How well do first-principles methods describe Pd3Pb2Se2 (R-3m)?

### Lattice constant c
| source | value | notes |
|---|---|---|
| experiment | 14.621 Å | diffraction |
| r2SCAN | 14.63 Å | calculated |

### Lattice constant a
| source | value | notes |
|---|---|---|
| experiment | 5.893 Å | diffraction |
| r2SCAN | 6.009 Å | calculated |